First-principles data

trigonal RuCo2(0001) surface [P-3m1], 12.5 Å film by PBE => mean nearest-neighbour (NN) spacing 2.510 angstrom, film thickness measured between the outermost atomic centers 10.37 angstrom, closest atom–atom distance 2.457 angstrom
monoclinic InAl5N6 [Cm] by PBEsol => mean separation ⟨d⟩ between aluminum and its 4 closest neighbors 1.909 angstrom
In4Ga2SeS5, 2D slab by SCAN (remark: doubtful) => electron affinity 4.35 eV
Zn2SSe [P-4m2], neutral S-on-Se antisite, 32-atom cell, from the pure elements by SevenNet-0 (machine-learned potential) => E_f -0.19 eV
tetragonal KO4Br [I41/a], Rb replacing K, 1 in 4 by PET-OMat-S (machine-learned potential) => substitution energy -0.01 eV
Ti4CN3 [C2/m] by PBEsol => volume 9.4 A^3/atom
NbWN2Cl2 [Cm], sheet, 1 layer by PBE+D3(BJ) => average DOS within approximately ±0.2 eV of the Fermi level 0.293 states/eV per atom
trigonal NaTiWO4 [P3m1] by HSE06 => magnetic moment per atom 0.12 μB/atom
Ge2SiC [P-4m2], neutral Ge-on-Si antisite, 32-atom cell by GFN1-xTB (tight binding) => average DOS within approximately ±0.4 eV of the Fermi level 0.120 states/eV per atom
hieratite (potassium hexafluorosilicate), (110)-oriented surface, 11.4 Å film by HSE06@PBE => computed Eg 8.99 eV; vs lab value: bulk K2SiF6 (Fm-3m): optical gap = 9.6 eV (powder, 7.3 K, exciton peak in synchrotron VUV luminescence excitation spectrum)
trigonal ordered HgS0.5Se0.5(11-20) surface [P3m1], 8.5 Å film by PET-OMAD-S (machine-learned potential) => surface energy 0.15 J/m²
ordered Hf0.75Zr0.25S3, 2D slab by PBE => E_vac − E_VBM 5.92 eV
rhombohedral Y2CO [R-3m], Cl replacing O, 1 in 7 by r²SCAN (remark: doubtful) => substitution energy 3.20 eV
cubic ReSTe(001) surface [F-43m], 15.3 Å film by LDA (remark: doubtful: it includes the strain energy of another functional's geometry) => surface energy 0.76 J/m²
trigonal Zn3SeTe2(11-20) surface [P3m1], 8.5 Å film by r²SCAN => computed Eg 2.22 eV
SC16 GaAs [Pa-3], (001) surface, 10.6 Å film by HSE03 => computed Eg 1.06 eV; vs lab value: bulk GaAs (cubic, F-43m): band gap = 1.42 eV (direct)
Zr2CSn MAX phase(11-20) surface [P63/mmc], 8.4 Å film by r²SCAN (remark: doubtful: it includes the strain energy of another functional's geometry) => surface energy 1.96 J/m²
Heusler LiPd2Ga, neutral vacant Ga site, 32-atom cell, from the pure elements by PET-OMat-S (machine-learned potential) => E_f 2.29 eV
NaCl-type cesium fluoride by HSE06 => computed minimum direct band gap 7.512 eV
trigonal B6PN5 [P31m] by PBEsol => bulk modulus B0 319 GPa
trigonal CdCu3S4 [P3m1], neutral vacant S site (site 4 of 4), 32-atom cell by LDA => average DOS within approximately ±0.4 eV of the Fermi level 0.543 states/eV per atom
trigonal Pb2SnS3 [P-3m1], neutral Sn-on-S antisite defect (next to 6 Pb), 24-atom cell, from the pure elements by PBEsol => E_f 2.77 eV
monoclinic K2PbSiTe4(010) surface [C2/m], 6.3 Å film by WC => electron affinity 3.07 eV
cubic Sc4Ir7Si6 [Im-3m], neutral vacant Sc site, 34-atom cell by r²SCAN => average DOS within approximately ±0.4 eV of the Fermi level 0.448 states/eV per atom
tetragonal ordered NaReAs0.5P0.5 [P4mm], neutral vacant As site, under +3% of biaxial strain in the (001) plane, 24-atom cell by PBE => average DOS within approximately ±0.4 eV of the Fermi level 0.601 states/eV per atom
orthorhombic LaVN2F2(110) surface [Imma], 5.3 Å film by PET-MAD-S 1.6 (machine-learned potential) => surface energy 0.68 J/m²
monoclinic In3AlGa2N6 [C2/m] by PBE => mean separation ⟨d⟩ between aluminum and its 6 closest neighbors 2.122 angstrom, mean separation ⟨d⟩ between gallium and its 6 closest neighbors 2.172 angstrom
tetragonal Hf4Ni4AlSn [P4/m] by BLYP (remark: doubtful: it includes the strain energy of another functional's geometry) => excess enthalpy over a mechanical mixture of P4/mbm Hf2Ni2Sn and P4/mbm Hf2Ni2Al -9.753 meV/atom
GaAlP2 [R3m], neutral Ga-on-P antisite (next to 1 Al and 3 Ga), 28-atom cell, from the pure elements by PBE (remark: doubtful: it includes the strain energy of another functional's geometry) => E_f 3.18 eV
W3Ag2 [Fmmm], (010) surface, 6.7 Å film by PBEsol => work function Φ 4.79 eV
1T-HfS2 [P-3m1] by PET-OMAD-S+D3(BJ) (machine-learned potential) => volume 20.3 A^3/atom
monoclinic RbBSe3 [P21/c] by PET-OMat-S (machine-learned potential) => ΔEf -0.55 eV/atom